Calculated properties

[r2SCAN+SOC] orthorhombic Ti4Ir2Si3Ge (space group Amm2, #38): DOS near E_F (about ±0.4 eV) = 0.496 states/eV per atom
[r2SCAN] cubic Mn4Rh4CoIr3Si4 (space group P-43m, #215): magnetic moment per atom = 1.3 μB per atom
[r2SCAN] trigonal InGa3PSb3 (space group P3m1, #156): cell volume per atom = 28 Å³/atom
[SevenNet-0 (machine-learned potential)] rhombohedral CrMnF6 (space group R-3, #148) (remark: without LO-TO splitting): ω_max(Γ) = 416 cm⁻¹
[mBEEF] hexagonal MnGa2Al6 (space group P-62m, #189): formation energy from the elements = -0.1 eV/atom
[r2SCAN] CrFe2Ni9 (space group P4/mmm): unit-cell edge length a = 3.526 angstrom, c lattice constant = 10.56 angstrom, density ρ = 8.752 g/cm3, average nearest-neighbor distance = 2.473 angstrom
[PBEsol] monoclinic La6HfSc2 (space group C2/m, #12), C2/m-type order, 33% pairs of dissimilar atoms: formation energy from the elements = 0.1 eV/atom
[PET-MAD-S 1.6 (machine-learned potential)] trigonal Mg4Hg2STe5 (space group P3m1, #156), external pressure of 2 GPa: cell volume per atom = 25 Å³/atom
[PET-OMat-S (machine-learned potential)] trigonal RbMnBiCl6 (space group P312, #149) (remark: without LO-TO splitting): ω_max(Γ) = 244 cm⁻¹
[r2SCAN+D3(BJ)-ATM] rhombohedral TiNb2Ru4Al (space group R-3m, #166), biaxially strained by +2% in the (0001) plane, cell otherwise fixed: DOS near E_F (about ±0.2 eV) = 0.456 states/eV per atom, ΔE vs. the undeformed cell = 19.83 meV atom⁻¹, mean in-plane normal stress in the tension-positive convention = 10.34 GPa
[MACE-MPA-0 (machine-learned potential)] monoclinic PdNiCu3 (space group C2/c, #15): G_H = 55.12 GPa, E_Hill = 147.4 GPa, VRH Poisson's ratio = 0.337, speed of sound (longitudinal, polycrystalline) = 4.872 km/s, isotropic aggregate V_S = 2.417 km/s, Debye temperature from elastic constants = 347.8 K
[LDA] rhombohedral W2CoNiSi2 (space group R-3m, #166): calculated bandgap energy = 0.0 eV
[r2SCAN] tetragonal MgRh2CoC (space group P4/mmm, #123): magnetic moment per atom = 0.2 μB per atom
[PET-MAD-S 1.6+D3(BJ) (machine-learned potential)] Sb2Ga2SSe5 (space group Cm), -1.5% uniaxial strain along [001]: cell volume per atom = 24 Å³/atom
[EAM (force field)] monoclinic Ti4Mo3 (space group C2/m, #12), biaxially strained by +3% in the (100) plane: cell volume per atom = 17 Å³/atom
[optPBE-vdW] LaNiO2 (space group P4/mmm), +2.4% uniaxial strain along [001] (remark: doubtful): ΔE vs. the undeformed cell = 4.856 meV atom⁻¹, uniaxial stress σ (positive in tension) = 5.053 GPa
[r2SCAN+SOC] Zr6CSb (space group R-3): DOS near E_F (about ±0.2 eV) = 0.526 states/eV per atom
[PBEsol+DMFT] rhombohedral Sc4Ni3In (space group R-3m, #166), at the lattice parameters of Sc4Pd3In: largest persistent d-electron local moment in the paramagnet = 0.111 μB, maximum equal-time d-shell moment = 1.025 μB, quasiparticle mass enhancement factor m*/m_b = 1.212
[PBEsol] CaBeNH (space group P3m1): formation energy from the elements = -0.7 eV/atom
[rev-vdW-DF2] trigonal Ta2SiSeTe (space group P3m1, #156): cell volume per atom = 22 Å³/atom
[PBEsol] YLuH2O2S2 (space group Pm), +2.4% biaxial strain in the (001) plane: strong-absorption onset (α = 10 μm⁻¹) = 3.536 eV, R at 589 nm = 18.50 %, optical constant n at 589 nm = 2.510, k (589 nm) = 0.000, k (193 nm) = 1.483
[rev-vdW-DF2] orthorhombic VOCl3 (space group Aem2, #39): cell volume per atom = 27 Å³/atom
[rev-vdW-DF2] SnTiPtSe6 (space group P-31m): formation energy from the elements = -0.6 eV/atom
[r2SCAN+rVV10] cubic stannic selenide (space group Pa-3, #205) (remark: doubtful: it includes the strain energy of another functional's geometry): relative energy vs. the P21/c polymorph = 150.1 meV atom⁻¹
[r2SCAN] ZrCoNi2Al4 (space group P4/mmm), on the lattice of TiCoNi2Al4: DOS near E_F (about ±0.2 eV) = 0.439 states/eV per atom
[r2SCAN+D3(BJ)] Zn2PbTe4 (space group I-42m): DOS near E_F (about ±0.2 eV) = 0.202 states/eV per atom
[revTPSS] MgCd2Hg2S5 (space group R3m): hole conductivity effective mass (directional harmonic mean) = 0.236 m0
[OFR2] L12 ErPt3: cell volume per atom = 17 Å³/atom [experimental value: volume = 16.63 Å³/atom (diffraction)]
[LDA] orthorhombic Hf4IrZn3 (space group Pmmm, #47) (remark: doubtful: it includes the strain energy of another functional's geometry): formation energy from the elements = -0.4 eV/atom
[HSE06] monoclinic cerium(III) vanadate (space group C2/c, #15), at the lattice parameters of CeNbO4: magnetic moment per atom = 0.2 μB per atom
[PBEsol] hexagonal ZrNi2Ge (space group P63/mmc, #194), biaxially strained by +0.8% in the (0001) plane: DOS near E_F (about ±0.2 eV) = 0.680 states/eV per atom, ΔE vs. the undeformed cell = 1.893 meV atom⁻¹, mean in-plane normal stress in the tension-positive convention = 2.853 GPa
[MACE-MPA-0 (machine-learned potential)] Pd2AgSb (space group P4/mmm): elastic stiffness constant C44 = 37.52 GPa, VRH Poisson's ratio = 0.407, speed of sound (longitudinal, polycrystalline) = 3.650 km/s, isotropic aggregate V_S = 1.447 km/s, Debye temperature from elastic constants = 187.6 K